Calculated properties

[r²SCAN] Hf3Zr3FeGa2 (P-62m): ρλ product along the least favorable axis = 32.7 ×10⁻¹⁶ Ω m²
[r2SCAN + SOC] Ag2SO4 (I-42m): r2SCAN band gap with spin-orbit coupling = 1.32 eV [expt.: Ag2SO4 (orthorhombic, Fddd): band gap = 3.86 eV (powder, 300 K, UV-vis-NIR diffuse reflectance)]